DFT results

formula; space group; case; experiment; theory; remark; result
bismuth monotelluride (BiTe); Fm-3m; -; BiTe (P-3m1): highest zone-centre phonon = 128 cm⁻¹ (film, Raman at room temperature); GFN1-xTB (tight binding); without LO-TO splitting; highest-frequency Γ mode without LO–TO splitting 159 1/cm
V3Co3SnGeSi2; Pm; on the lattice of Mo3Co3SnGeSi2; -; r2SCAN meta-GGA; -; magnetic moment 0.51 μ_B/atom
Ga2PSb; P-4m2; +3% (001) biaxial strain; -; PBE+D3(BJ); -; minimum optical phonon frequency ω_min at the Γ point (imaginary modes negative) 68.88 1/cm
V13MnCo12; R-3m; -; -; DFT (PBE); -; volume 11.8 Å^3/atom
Ca3CTe; Pm-3m; uniaxial [001] strain of -1.5%; -; PET-MAD-S 1.6 (machine-learned potential); -; minimum optical phonon frequency ω_min at the Γ point (imaginary modes negative) 87.27 1/cm
InAl3N4; Cm; -3% uniaxial strain along [010]; -; r2SCAN meta-GGA; -; "a 11.85 Å; cell length b 3.106 Å; length of lattice vector c 5.625 Å; theoretical density 4.574 g/cm3; mean nearest-neighbor separation 1.906 Å; shortest N–neighbor distance in the first coordination shell 1.850 Å"
HgPbSSe; P3m1; -; -; TPSS; doubtful: it includes the strain energy of another functional's geometry; ΔHf -0.23 eV/atom
BaSrHfSnO6; Pmmm; -0.8% uniaxial strain along [010]; -; DFT (PBE); -; electron effective mass 0.34 mₑ
4H-gold; P63/mmc; -; -; r2SCAN meta-GGA; doubtful; average Fermi velocity 13.97 10⁵ m/s
AgCu2Ga; P4/mmm; +3% equibiaxial strain in (001), other strain components zero; -; r2SCAN meta-GGA; -; "mean nearest-neighbor separation 2.622 Å; shortest Ga–neighbor distance in the first coordination shell 2.574 Å; maximum first-shell bond length around gallium 2.574 Å"
SnSi4C5; Cm; +1% strain along the [010] axis, no transverse cell relaxation; -; DFT (PBEsol); -; electron effective mass 0.30 mₑ
ZrTiNbN3; Imm2; uniaxial [100] strain of -2.25%; -; PET-OMAD-S (machine-learned potential); -; "energy difference ΔE with respect to the unstrained lattice 5.120 meV atom⁻¹; longitudinal stress in uniaxial tension (+) or compression (−) -7.000 GPa"
Cu2MnGaTe4; I-4; +1.6% equibiaxial strain in (001), other strain components zero; -; DFT (PBEsol); -; "mean nearest-neighbor separation 2.583 Å; shortest Ga–neighbor distance in the first coordination shell 2.665 Å; maximum first-shell bond length around gallium 2.665 Å"
Ga2AlP2N; P3m1; -; -; MACE-MPA-0 (machine-learned potential); -; ΔHf -0.46 eV/atom
In2Ga2Se3Te; P3m1; -1.5% (0001) biaxial strain; -; PBE+D3(BJ); -; calculated Eg 0.00 eV
sodium iron trifluoride (NaFeF3); Cmcm; spin-restricted; -; r2SCAN meta-GGA; doubtful: it includes the strain energy of another functional's geometry; energy relative to the ferromagnetically initialized state 1517 meV per Fe atom
T′-neodymium copper oxide; I4/mmm; -1% (001) biaxial strain; unstrained Nd2CuO4 (tetragonal, I4/mmm): a = 3.944 Å, density = 7.3 g/cm³; DFT (PBE); -; "a 3.911 Å; length of lattice vector c 12.04 Å; theoretical density 7.501 g/cm3; mean nearest-neighbor separation 2.162 Å; shortest Cu–neighbor distance in the first coordination shell 1.955 Å; maximum first-shell bond length around copper 1.955 Å"
Cd3Zn3STe5; Cm; -1.5% biaxial strain in the (001) plane; -; HSE06@PBE; -; calculated lowest direct band-gap energy E_dir 1.432 eV
Ge4SSe3; Pm; -1% (001) biaxial strain; -; rev-vdW-DF2; -; electron effective mass 0.22 mₑ
Li4CaCdSi2; R-3m; -; -; SevenNet-0 (machine-learned potential); -; "c11 81.53 GPa; c12 22.38 GPa; c13 11.20 GPa; c33 91.97 GPa; c44 -0.01 GPa"
ZrTa2TiSi4; Pmm2; -; -; LAK; -; N(E) within ~0.2 eV of EF 0.429 states/eV per atom
Hf2VCN2; Imm2; -4.5% (010) biaxial strain; -; rSCAN; "not the ground state; doubtful"; N(E) within ~0.2 eV of EF 0.454 states/eV per atom
Pt10AuAlP2; Pmmm; +2.25% equibiaxial strain in (001), other strain components zero; -; DFT (PBE); -; "energy difference ΔE with respect to the unstrained lattice 20.24 meV atom⁻¹; average in-plane normal stress (+ tensile, − compressive) 8.589 GPa"
Sc3Al2N5; Immm; -; -; PET-OMat-S (machine-learned potential); without LO-TO splitting; highest-frequency Γ mode without LO–TO splitting 693 1/cm
W3ZrS6Se2; Imm2; -; -; PBE+D3(BJ); -; ΔHf -0.92 eV/atom
3C-carborundum; -; -; -; DFT (PBEsol); -; relative energy E_rel (reference: R3m structure) 1.01 meV atom⁻¹
In4AlBPAs5; Cm; -; -; PET-MAD-S 1.6 (machine-learned potential); without LO-TO splitting; highest-frequency Γ mode without LO–TO splitting 567 1/cm
Lu2InGaO6; P-6m2; -; -; DFT (PBEsol); without LO-TO splitting; highest-frequency Γ mode without LO–TO splitting 686 1/cm
Y2PdO4; I4/mmm; -; -; MACE-MPA-0 (machine-learned potential); without LO-TO splitting; highest-frequency Γ mode without LO–TO splitting 653 1/cm
alpha-caesium lead triiodide; -; -; -; CHGNet 0.3.0 (machine-learned potential); without LO-TO splitting; highest-frequency Γ mode without LO–TO splitting 77 1/cm
Mo5CrN6; C2/m; -; -; DFT (PBEsol); -; volume 9.5 Å^3/atom
silver antimony ditelluride (AgSbTe2); P42/mmc; -; AgSbTe2 (Fm-3m): formation enthalpy = -44.5 kJ/mol, or -0.115 eV/atom (298 K, EMF); MACE-MPA-0 (machine-learned potential); -; ΔHf 0.00 eV/atom